Simulation summary

RbCuTe3 [P-1] / hybrid DFT (HSE06) / calculated band gap E_g: 0.7 eV
rhombohedral MnCaLi3N3 [R-3] / hybrid DFT (HSE06) / calculated band gap E_g: 2.8 eV [measured: band gap = 1.19 eV (powder, diffuse reflectance)]
monoclinic BiLuO4 [P2/c] / DFT (r2SCAN) / calculated band gap E_g: 1.0 eV
rhombohedral ZrLi2TeO6 [R3] / hybrid DFT (HSE06) / calculated band gap E_g: 4.9 eV [measured: band gap = 4.08 eV]
monoclinic TaLaN3 [Cm] / hybrid DFT (HSE06) / calculated band gap E_g: 1.3 eV
monoclinic Al2SiTe [C2/m] / DFT (r2SCAN) / calculated band gap E_g: 0.2 eV
hexagonal NbTi35 [P-6m2] / DFT (r2SCAN) / calculated band gap E_g: 0.0 eV
tetragonal magnesium silver antimonide [I-4c2] / r²SCAN+rVV10 / calculated band gap E_g: 0.3 eV [measured: band gap = 0.16 eV (estimate from experiment)]